{"formula": "B2Ir3Pr", "sg": "P6/mmm, #191", "xc": "the Hubbard-I limit (on PBEsol, with multiplets scaled to measurement)", "valence of the f ion in the Hubbard-I limit": 3, "valence-band-to-f charge-transfer energy in the Hubbard-I approximation [eV]": 2.7}
{"formula": "Br2HNd", "sg": "P63/mmc, #194", "xc": "the Hubbard-I limit (on PBEsol, with multiplets scaled to measurement)", "valence of the f ion in the Hubbard-I limit": 3, "valence-band-to-f charge-transfer energy in the Hubbard-I approximation [eV]": 4.2}
{"formula": "TbS2", "sg": "P4/nmm", "xc": "the Hubbard-I limit (on PBEsol, with multiplets scaled to measurement)", "valence of the f ion in the Hubbard-I limit": 3, "valence-band-to-f charge-transfer energy in the Hubbard-I approximation [eV]": 4.5}
{"formula": "GdNiSi3", "sg": "Cmmm, #65", "xc": "the Hubbard-I limit (on PBEsol, with multiplets scaled to measurement)", "valence of the f ion in the Hubbard-I limit": 3, "valence-band-to-f charge-transfer energy in the Hubbard-I approximation [eV]": 5.3}